Crystal, Symmetry, Case, Functional, Result, experiment
CsSe3, P-1, +1.6% uniaxial strain along [001], r2SCAN, calculated smallest direct gap 1.245 eV, -
C₅H₆N₂O₄, P1̄, -, HSE06+D3, calculated smallest direct gap 4.996 eV, -
BaSrHfS4, Cmmm, +0.5% biaxial strain in the (001) plane, HSE06, "calculated smallest direct gap 1.546 eV; energy relative to the unstrained cell 0.445 meV/atom; mean in-plane stress, positive in tension 0.528 GPa", -
AsIn₄P₃S₈Se₈, C2, -, HSE06, calculated smallest direct gap 2.602 eV, -
AgS₃SnTl, Cmcm, biaxially strained by +1.6% in the (001) plane, WC, calculated smallest direct gap 0.456 eV, -
CH₂ClI, Pna2₁, biaxially strained by +0.5% in the (001) plane, rVV10, calculated smallest direct gap 3.144 eV, -
Be2Si2P3Sb, C2, on the lattice of Be2Si2P3As, SCAN+rVV10, calculated smallest direct gap 0.886 eV, -
ordered TiRhSb₀.₇₅As₀.₂₅, P4̄3m, -, PBEsol, calculated smallest direct gap 0.747 eV, -
AgAsAu₂S₄, Pmn2₁, -, B1WC, calculated smallest direct gap 1.946 eV, -
Ag₂O₆WZr, R3, -, M06-HF, calculated smallest direct gap 10.80 eV, -
Rb3NbO4, I-42m, "+4.5% biaxial strain in the (100) plane, other dimensions held", SCAN, calculated smallest direct gap 3.414 eV, -
Cs2NaSbO4, I-4, at 2 GPa, PBEsol, calculated smallest direct gap 2.809 eV, -
Ca5Bi2O2, P4/mmm, -, MS-B86bl, calculated smallest direct gap 0.871 eV, -
BCuS₂, P2₁, -, DD-RSH-CAM, calculated smallest direct gap 2.571 eV, "BCuS2 (I-42d): optical gap = 3.61 eV (at an unstated temperature, by diffuse reflectance, on a powder)"
ordered In₀.₅Ga₀.₅N, P3m1, -, SCAN, calculated smallest direct gap 0.504 eV, "In0.5Ga0.5N (alloy, wurtzite, P63mc): band gap = 1.75 eV (film, 295 K, optical absorption)"
MgBe3Ge4P8, C2, -0.75% biaxial strain in the (001) plane, HSE12, calculated smallest direct gap 1.989 eV, -